First-principles data

HSE06 hybrid DFT predicts that Cs2Li4ReO6 (P-3m1) has a volume of 13 A^3/atom.
HSEsol gives V2PdCu (P4/mmm) a volume of 13 A^3/atom.
MEAM (force field) predicts that CsCl-type TiPd (at 2.5 GPa) has a volume of 15 A^3/atom. In the lab, TiPd (Pm-3m) at ambient pressure shows a volume of 16.08 Å³/atom (diffraction).
DFT (PBEsol) predicts that SrCu2O3 (Cmmm) (+1.5% uniaxial strain along [001]) has a volume of 13 A^3/atom.
MACE-MPA-0 (machine-learned potential) predicts that Ir2Pt3Ni2 (R3m, #160) has a volume of 14 A^3/atom.
EAM (force field) gives Ni3Pt4Cu (P4/mmm, #123) (at 5 GPa) a volume of 12 A^3/atom.
DFT (PBEsol) predicts that Mn2V3GaS8 (R-3m, #166) (remark: not the ground state) has a volume of 18 A^3/atom.
r²SCAN+D3(BJ)-ATM gives C16H11ClO (P1, #1) (-0.5% biaxial strain in the (001) plane) a volume of 10 A^3/atom. In the lab, unstrained C16H11ClO (P1) shows a volume of 10.22 Å³/atom (100 K, diffraction).
GAM gives Ta5Mn4Ni (P4/mmm, #123) (+2% biaxial strain in the (001) plane) a volume of 15 A^3/atom.
MACE-MPA-0 (machine-learned potential) gives ScKS2O8 (C2/m, #12) a volume of 16 A^3/atom.
rVV10 gives WMo2Te6 (C2/m, #12) (-1.2% biaxial strain in the (001) plane) a volume of 26 A^3/atom.
DFT (PBEsol) gives Fr2Bi3 (Fmmm, #69) a volume of 45 A^3/atom.
optPBE-vdW predicts that ScGe2InTe5 (P3m1, #156) has a volume of 30 A^3/atom.
DFT (PBEsol) predicts that Hf3Ni4Si4 (Immm, #71) has a volume of 14 A^3/atom.
DFT (PBEsol) gives CuInSn (P4mm, #99) (at 4 GPa) a volume of 19 A^3/atom.
DFT (PBEsol) gives Au5Sn4Bi (P3m1, #156) a volume of 24 A^3/atom.
HSE06 hybrid DFT gives Ni2CuAl5 (Imm2) a volume of 13 A^3/atom.
DFT (PBEsol) gives Na2MgZrSeS3 (Pm, #6) a volume of 21 A^3/atom.
revTPSS gives RbAlAsH (P63mc) a volume of 23 A^3/atom.
SevenNet-0 (machine-learned potential) predicts that Lu3O (P6_3/mcm, #193) has a volume of 23 A^3/atom.
PET-OMat-S+D3(BJ) (machine-learned potential) gives Sn4SiCGe4 (P1, #1) (at 3 GPa) a volume of 23 A^3/atom.
PET-MAD-S 1.6 (machine-learned potential) gives La4RhCu3 (Pmm2) a volume of 24 A^3/atom.
HSE12s gives WRh2 (I4/mmm, #139) a volume of 14 A^3/atom.
CHGNet 0.3.0 (machine-learned potential) predicts that AuInS2 (P42/m) has a volume of 30 A^3/atom.
HSE06 hybrid DFT gives wilkmanite (Ni3Se4) a volume of 16 A^3/atom. Experimentally, it has a volume of 16.79 Å³/atom (diffraction).
SevenNet-l3i5 (machine-learned potential) predicts that Sc6O (P-31m, #162) (-1.2% biaxial strain in the (0001) plane) has a volume of 20 A^3/atom.
PET-MAD-S 1.6 (machine-learned potential) predicts that Lu3O4I (P4/mmm, #123) has a volume of 17 A^3/atom.
PET-OMAD-S (machine-learned potential) gives CuAlSiTe4 (I-4) (-2% biaxial strain in the (001) plane) a volume of 28 A^3/atom.
SevenNet-0 (machine-learned potential) predicts that Sc6Sn2O (P-3m1, #164) has a volume of 20 A^3/atom.
GFN1-xTB (tight binding) predicts that TiC (P63/mmc) (at 8 GPa) has a volume of 10 A^3/atom. Experiment gives TiC (Fm-3m) at ambient pressure a volume of 10.13 Å³/atom (diffraction).
PET-OMAD-S+D3(BJ) (machine-learned potential) gives Cd2Zn4S2TeSe3 (Cm, #8) (+1% uniaxial strain along [001]) a volume of 23 A^3/atom.
r²SCAN+rVV10 gives V6MnCo (Cmmm, #65) (at 2.5 GPa) a volume of 12 A^3/atom.